First-principles data

- Nb$_{2}$CN (P$\bar{6}$m2), N$_{\mathrm{C}}$[0] defect, supercell of 32 atoms: r2SCAN meta-GGA mean outward shift of the defect site's first shell of neighbours 0.014 Å, largest shift of a host atom 0.018 Å
- Ni$_{3}$AuSb$_{8}$ (R$\bar{3}$), Sb$_{\mathrm{Ni}}$[0] defect, 48-atom supercell, elemental reference states: AM05 (remark: doubtful: it includes the strain energy of another functional's geometry) formation energy 1.18 eV
- hexagonal Ti$_{3}$Sn: PBEsol+DMFT largest lasting moment of a d shell in the paramagnet 0.261 μB, largest instantaneous moment of a d shell 1.694 μB
- (010) ordered Ga$_{0.5}$Al$_{0.5}$BP$_{2}$ surface (Cm), d$_{slab}$ = 8.7 Å: GGA-PBEsol surface energy 1.01 J/m²
- AgRh$_{3}$Pt$_{5}$ (Fmm2): r2SCAN meta-GGA volume 15.0 Å³ per atom
- BiIn3Sb2Te9 (P1), neutral Bi-on-In antisite (site 3 of 3), 30-atom cell, from the pure elements: r²SCAN+D3(BJ) formation energy 0.37 eV
- zinc-blende MgSe (F-43m), Ag substituting for Mg, 1 in 27: GGA-PBEsol net spin moment of the cell 1 μB, largest spin moment on one atom 0.171 μB
- YCuPb (P63mc): r2SCAN meta-GGA lattice constant a 4.578 Å, lattice constant c 7.404 Å, density 8.887 g/cm³, mean distance to the nearest neighbour 2.805 Å, shortest distance between two atoms 2.742 Å [experiment: a = 4.559, c = 7.333 Å (X-ray powder diffraction)]
- BeZn$_{2}$Te$_{3}$ (P3m1): HSE06 hybrid DFT shear modulus (Hill average) 28.20 GPa, Young's modulus (Hill average) 71.48 GPa, elastic constant C11 91.57 GPa, elastic constant C12 31.75 GPa, elastic constant C13 27.48 GPa, elastic constant C33 104.8 GPa
- (11$\bar{2}$0) Na$_{2}$SrO$_{2}$ surface (P$\bar{3}$m1), d$_{slab}$ = 7.5 Å: r²SCAN+D3(BJ)-ATM computed band gap 2.30 eV
- (11$\bar{2}$0) Ru$_{5}$Rh surface (P$\bar{6}$m2), d$_{slab}$ = 4.0 Å: r2SCAN meta-GGA surface energy 3.26 J/m²
- Ge4Si (C2/m), neutral Ge vacancy (site 4 of 4), 30-atom cell, Si-rich: PET-MAD-S 1.6 (machine-learned potential) formation energy 2.69 eV
- MnAs$_{2}$F$_{12}$, V$_{\mathrm{F}}$[0] defect (site 2 of 6) in a sheet, supercell of 45 atoms: GGA-PBEsol net spin moment of the cell 14 μB, largest spin moment on one atom 4.263 μB
- chalcopyrite CuAlS$_{2}$ (I$\bar{4}$2d), Pt$_{\mathrm{Al}}$ defect, site fraction 1/8: vdW-DF-cx (remark: doubtful: it includes the strain energy of another functional's geometry) substitution energy 3.78 eV
- Sc2Te (C2/m): HSE12s density of states within about 0.4 eV of the Fermi level 0.624 states/eV per atom
- (11$\bar{2}$0) ordered Cs$_{0.5}$Rb$_{0.5}$LaO$_{2}$ surface (P$\bar{6}$m2), d$_{slab}$ = 7.4 Å: HSE06 hybrid DFT surface energy 0.58 J/m²
- Ga$_{5}$NAs$_{4}$ (Imm2): r2SCAN meta-GGA density of states within about 0.2 eV of the Fermi level 0.013 states/eV per atom
- Al$_{4}$NPAs$_{2}$ (I$\bar{4}$2m): AM05 formation energy -0.56 eV per atom
- Ba$_{3}$Al$_{2}$GeSi (C2/c): r2SCAN meta-GGA mean distance from Al to its 3 nearest neighbours 2.574 Å
- Pd4AgHg2 (Immm): GGA-PBEsol bulk modulus 157 GPa
- CaCuPtGe$_{2}$ (I$\bar{4}$m2), Pt$_{\mathrm{Ge}}$[0] defect, supercell of 25 atoms: GGA-PBEsol density of states within about 0.4 eV of the Fermi level 0.438 states/eV per atom
- C15 NbCo2 (Fd-3m), Ti substituting for Co, 1 in 16: rSCAN substitution energy -0.64 eV
- (10$\bar{1}$0) ordered Cs$_{0.5}$K$_{0.5}$NaTe surface (P$\bar{3}$m1), d$_{slab}$ = 18.5 Å: SCAN (remark: doubtful: it includes the strain energy of another functional's geometry) surface energy 0.52 J/m²
- SrMn2C2 (I4/mmm), (100) surface, 3.5 Å film: GGA-PBEsol net magnetic moment 0.47 μB per atom